DFT results

Within BEEF-vdW, AgIn3Sb3 (space group I4mm) (at 3 GPa) is found to have a cell volume per atom of 25.4 Å^3/atom. Within DFT-r2SCAN, PbNb6O16 (space group Amm2) is found to have a cell volume per atom of 13.0 Å^3/atom. MnCo2Ni9 (space group P4/mmm) was studied in MEAM (force field), where its cell volume per atom equals 11.1 Å^3/atom. Within DFT-r2SCAN, Y2Pt4PbGa (space group P312) is found to have a cell volume per atom of 19.9 Å^3/atom. RbKBa2P2 (space group P-4m2) was studied in DFT-PBEsol, where its cell volume per atom equals 36.6 Å^3/atom. Within PET-OMat-S (machine-learned potential), RhCo6Al (space group P-6m2) is found to have a cell volume per atom of 11.5 Å^3/atom. Co2RuNiCu3 (space group Fmm2) (I4mm ordering, 0% unlike pairs) was studied in DFT-r2SCAN (remark: doubtful), where its cell volume per atom equals 11.5 Å^3/atom. bilayer Ruddlesden–Popper La3Co2O7 was studied in MACE-MPA-0 (machine-learned potential), where its cell volume per atom equals 12.9 Å^3/atom. Hf8Mo (space group I4/mmm) was studied in SevenNet-l3i5 (machine-learned potential), where its cell volume per atom equals 21.8 Å^3/atom. La2S2Te (space group I4/mmm) was studied in PET-OMAD-S (machine-learned potential), where its cell volume per atom equals 29.4 Å^3/atom. Within SevenNet-0 (machine-learned potential), Na2AlH5 (space group P4/mmm) (+3.6% biaxial strain in the (110) plane) is found to have a cell volume per atom of 12.3 Å^3/atom. TaCo2 (space group Fd-3m) was studied in HSEsol (remark: doubtful), where its cell volume per atom equals 12.9 Å^3/atom. As measured, it has a volume of 12.59 Å³/atom (diffraction). Ta2NbW5 (space group Cmmm) was studied in PET-OMAD-S (machine-learned potential), where its cell volume per atom equals 16.3 Å^3/atom. Within DFT-r2SCAN, HgZn3Se2Te2 (space group Pmm2) is found to have a cell volume per atom of 27.0 Å^3/atom. Within DFT-r2SCAN, YCoIn (space group C2/m) is found to have a cell volume per atom of 20.5 Å^3/atom. Sn3Se4 (space group C2/m) (ε_biax = -1% in the (001) plane) was studied in DFT-r2SCAN, where its cell volume per atom equals 27.8 Å^3/atom.